{"compound": "In3GaP4", "space_group": "P-43m", "system": "-2% biaxial strain in the (001) plane", "method": "HSE06@PBE", "calculated band gap [eV]": 1.60, "expt.": "In0.75Ga0.25P (P63mc): band gap = 1.6 eV (nanostructure, 10 K, photoluminescence assigned to band-to-band emission)"}